* Cd3F2Br4 [I4/mmm], +2.4% biaxial strain in the (001) plane, other dimensions held: HSE06@PBE computed band gap 2.81 eV
* MnCrAs2 [Pnnm, no. 58]: DFT-LDA computed band gap 0.00 eV
* PbSnSr2O6 [Fm-3m, no. 225]: WC computed band gap 0.00 eV
* BaSrTi2O6 [P4mm]: GW (G0W0@PBE) computed band gap 3.36 eV [experiment: Ba0.5Sr0.5TiO3 (alloy, Pm-3m): optical gap = 3.96 eV (film)]
* TaNbSe5 [Cmcm]: HSE03 computed band gap 0.00 eV
* GaB2AsSb2 [P3m1]: HSE06 hybrid DFT computed band gap 0.00 eV
* ZnMgO2 [P3m1, no. 156], +1% (11-20) biaxial strain: DFT (PBEsol) computed band gap 1.63 eV [experiment: ZnMgO2 (alloy, P63mc): band gap = 4.5 eV (film)]
* HfSr2GeO6 [Fm-3m, no. 225]: DFT (PBEsol) computed band gap 4.57 eV
* Zr2HfO6 [P-3m1], at 10 GPa: WC computed band gap 3.43 eV
* NiPt3Ge2Si2 [Pm, no. 6], +1% (100) biaxial strain: DFT (PBE) computed band gap 0.00 eV
* VScC2 [R-3m, no. 166], ε_biax = +1.5% in the (0001) plane, all other strains zero: DFT-LDA computed band gap 0.00 eV
* GST [Cm, no. 8], ε_[010] = +1.2%, uniaxial: HSEsol computed band gap 0.00 eV [experiment: unstrained Ge2Sb2Te5 (amorphous): optical gap = 0.7 eV (Tauc gap, r = 2, approximate, Tauc plot)]
* Si2CGe [R3m, no. 160], ε_[11-20] = +0.75%, uniaxial: GFN1-xTB (tight binding) computed band gap 0.00 eV
* Zn4SSe2Te [P3m1, no. 156]: DFT (PBEsol) computed band gap 0.35 eV
* WV4TaC6 [P-6, no. 174], +0.8% (0001) biaxial strain: r2SCAN+rVV10 computed band gap 0.00 eV
* Sc3In2AlN6 [C2/m], -1.5% biaxial strain in the (001) plane: DFT (PBE) computed band gap 1.51 eV
* YInGeSiO7 [P1], +2% biaxial strain in the (001) plane: HSE06@PBE computed band gap 4.67 eV
* SnMn3N [R-3m, no. 166]: RPBE computed band gap 0.00 eV
* aluminum arsenate [P-421m, no. 113]: HSE06 hybrid DFT computed band gap 3.57 eV
* K2ClBr [R-3m, no. 166], +1.5% (0001) biaxial strain: HSE06@PBE computed band gap 5.82 eV
* MoWO6 [Imma, no. 74], +5.4% shear deformation between [010] and [001]: DFT (PBEsol) computed band gap 0.16 eV
* PbGeBr6 [P312]: DFT-LDA computed band gap 0.68 eV
* Ge3SiO8 [P2], +0.5% biaxial strain in the (001) plane: PBE0@PBE computed band gap 5.18 eV
* 4H-tin disulfide [P63mc, no. 186]: GW (G0W0@PBE) computed band gap 1.94 eV [experiment: band gap = 2.22 eV (4-layer polytype, optical absorption)]